{"formula": "AgLiCl₂", "sg": "I4̄2d, no. 122", "xc": "r2SCAN+D3(BJ)", "energy of formation [eV per atom]": -1.35}
{"formula": "Al₂InP₂Sb", "sg": "Cm, no. 8", "case": "[100] axis strained uniaxially by +2.4%", "xc": "DFT (r2SCAN)", "longest distance from Sb to its first shell of neighbours [Å]": 2.838, "mean transverse strain [%]": -0.502}
{"formula": "ZnSc2In", "sg": "Cmcm", "xc": "PET-OMAD-S (machine-learned potential)", "shear modulus (Hill average) [GPa]": 33.12, "Young's modulus (Hill average) [GPa]": 86.43, "Poisson's ratio (Hill average)": 0.305, "longitudinal speed of sound in a polycrystal [km/s]": 4.570, "transverse speed of sound in a polycrystal [km/s]": 2.422, "elastic Debye temperature [K]": 297.6}
{"formula": "AlVPd2", "sg": "P4/mmm", "xc": "PET-OMAD-S (machine-learned potential)", "volume [Å³ per atom]": 13.8}
{"formula": "PdCa₂O₄", "sg": "Cmmm, no. 65", "xc": "r2SCAN+D3(BJ)", "volume [Å³ per atom]": 14.1}
{"formula": "Zn₂PdY₃", "sg": "P4/mmm, no. 123", "xc": "DFT (LDA)", "remark": "doubtful: it includes the strain energy of another functional's geometry", "energy of formation [eV per atom]": -0.52}
{"formula": "Zr2AuGa", "sg": "Cmmm", "xc": "PET-OMat-S (machine-learned potential)", "remark": "without LO-TO splitting", "top optical phonon [cm⁻¹]": 220}
{"formula": "R-Nb₂O₅", "case": "[010]–[001] shear strain: +5.4%", "measured": "unstrained Nb2O5 (orthorhombic T-phase, Pbam): band gap = 3.42 eV (powder, UV-vis spectroscopy)", "xc": "B1WC", "calculated band gap [eV]": 3.58}